Calculated properties

Crystal & Space group & Functional & Remark & Bulk-to-shear modulus ratio & Speed of sound (longitudinal) [km/s] & Transverse acoustic velocity [km/s] & Average sound speed v$_{avg}$ [km/s] & Debye temperature [K] & Glass limit of κ$_{lat}$ [W/mK] & lab value \\
\hline
WTe2 & P-6m2 & r2SCAN+rVV10 & - & 1.77 & 2.69 & 1.53 & 1.70 & 170 & 0.36 & WTe2 (Pmn21): Debye temperature 134 K (from the heat capacity) \\
InSnO2F & P4mm & r2SCAN+rVV10 & - & 2.58 & 4.08 & 2.06 & 2.31 & 278 & 0.74 & - \\
monoclinic Hf$_2$FeSb & P2$_1$/m, No. 11 & r²SCAN & metallic, and in good metals electrons carry most of the heat & 2.07 & 4.18 & 2.27 & 2.53 & 279 & 0.66 & - \\
Sc2CuAg & P4/mmm & r²SCAN & metallic, and in good metals electrons carry most of the heat & 2.43 & 4.92 & 2.53 & 2.84 & 320 & 0.80 & - \\
Ti5GaSb3 & P63/mcm & r²SCAN & metallic, and in good metals electrons carry most of the heat & 1.63 & 5.68 & 3.30 & 3.66 & 417 & 1.0 & - \\
orthorhombic YNi$_4$Pt & Cmmm, No. 65 & r²SCAN & metallic, and in good metals electrons carry most of the heat & 2.16 & 5.27 & 2.82 & 3.15 & 387 & 1.0 & - \\
trigonal Ba$_3$CaSb$_2$O$_9$ & P-3m1, No. 164 & r²SCAN & - & 1.56 & 6.09 & 3.58 & 3.97 & 484 & 1.2 & - \\
rhombohedral La$_2$Mg$_7$ & R-3m, No. 166 & r²SCAN & metallic, and in good metals electrons carry most of the heat & 1.77 & 4.67 & 2.65 & 2.94 & 292 & 0.62 & - \\
monoclinic bismuth trioxide (Bi$_2$O$_3$) & P2$_1$/c, No. 14 & r²SCAN & - & 1.43 & 2.80 & 1.68 & 1.86 & 216 & 0.52 & Bi2O3 (α, P21/c): Debye temperature 316 K \\
rhombohedral Sc$_3$TiFe$_8$ & R3m, No. 160 & r²SCAN & metallic, and in good metals electrons carry most of the heat & 1.71 & 6.29 & 3.60 & 4.00 & 492 & 1.3 & - \\
monoclinic MnIn$_2$Zr$_2$Se$_6$ & C2/m, No. 12 & r2SCAN+rVV10 & - & 1.53 & 3.54 & 2.09 & 2.32 & 232 & 0.49 & - \\
rhombohedral K$_4$NiAs$_2$ & R-3m, No. 166 & r2SCAN+rVV10 & - & 2.19 & 3.42 & 1.82 & 2.03 & 186 & 0.37 & - \\
monoclinic La$_2$IrSn$_3$ & Cm, No. 8 & r²SCAN & metallic, and in good metals electrons carry most of the heat & 2.61 & 3.52 & 1.77 & 1.99 & 199 & 0.44 & - \\
monoclinic manganic phosphate (MnPO$_4$) & C2/c, No. 15 & r2SCAN+U & - & 1.43 & 6.79 & 4.09 & 4.52 & 605 & 1.7 & - \\
orthorhombic AgCrGeS$_3$ & Cmcm, No. 63 & r²SCAN & - & 2.15 & 4.45 & 2.38 & 2.66 & 294 & 0.71 & - \\
tetragonal MnFeAl$_2$ & P4/mmm, No. 123 & r²SCAN & metallic, and in good metals electrons carry most of the heat & 1.56 & 6.58 & 3.87 & 4.29 & 538 & 1.4 & - \\
monoclinic BaFeF$_5$ & P2$_1$/c, No. 14 & r2SCAN+U & - & 2.42 & 4.37 & 2.26 & 2.53 & 303 & 0.80 & - \\
monoclinic Zr(C$_2$O$_4$)(OH)$_2$ & C2/c, No. 15 & r²SCAN & - & 2.18 & 5.65 & 3.02 & 3.37 & 463 & 1.4 & - \\
Ba2V2O7 & P-1 & r²SCAN & - & 2.21 & 4.10 & 2.18 & 2.43 & 285 & 0.73 & - \\
YPt4In4 & P63/mmc & r²SCAN & metallic, and in good metals electrons carry most of the heat & 2.86 & 3.99 & 1.95 & 2.19 & 240 & 0.59 & - \\
orthorhombic Y$_2$MoTe$_3$O$_{12}$ & Pnma, No. 62 & r2SCAN+rVV10 & - & 1.53 & 4.69 & 2.77 & 3.07 & 381 & 0.99 & - \\
tetragonal Sc$_4$Ge$_2$Sb & I-42d, No. 122 & r²SCAN & metallic, and in good metals electrons carry most of the heat & 1.79 & 5.36 & 3.03 & 3.37 & 362 & 0.83 & - \\
tetragonal Pt$_6$AuIn & P4/mmm, No. 123 & r²SCAN & metallic, and in good metals electrons carry most of the heat & 4.73 & 3.90 & 1.59 & 1.80 & 212 & 0.62 & - \\
hexagonal Sc$_2$NiP$_2$ & P6$_3$/mmc, No. 194 & r²SCAN & metallic, and in good metals electrons carry most of the heat & 2.00 & 6.99 & 3.83 & 4.27 & 501 & 1.3 & - \\
trigonal Y$_2$PdPt$_3$In$_2$ & P3m1, No. 156 & r²SCAN & metallic, and in good metals electrons carry most of the heat & 3.24 & 3.99 & 1.86 & 2.10 & 229 & 0.58 & - \\
orthorhombic YbAuSi & Imm2, No. 44 & r²SCAN & metallic, and in good metals electrons carry most of the heat & 1.79 & 3.83 & 2.17 & 2.41 & 266 & 0.63 & - \\
monoclinic YGe$_2$ & Cm, No. 8 & r²SCAN & metallic, and in good metals electrons carry most of the heat & 1.65 & 4.72 & 2.73 & 3.03 & 323 & 0.73 & - \\
La5ScZn6 & Immm & r²SCAN & metallic, and in good metals electrons carry most of the heat & 2.18 & 3.60 & 1.92 & 2.15 & 219 & 0.49 & - \\
orthorhombic VRu$_2$Ir & Ama2, No. 40 & r²SCAN & metallic, and in good metals electrons carry most of the heat & 1.95 & 6.16 & 3.40 & 3.78 & 472 & 1.3 & - \\
tetragonal ZrNi$_2$Ir & P4/mmm, No. 123 & r²SCAN & metallic, and in good metals electrons carry most of the heat & 2.09 & 5.38 & 2.91 & 3.24 & 403 & 1.1 & - \\
cubic tungsten dinitride (WN$_2$) & Fd-3m, No. 227 & r²SCAN & - & 4.66 & 6.07 & 2.48 & 2.81 & 284 & 0.71 & - \\
C9H5BrO2 & P21 & r2SCAN+rVV10 & - & 2.19 & 3.35 & 1.79 & 1.99 & 269 & 0.79 & - \\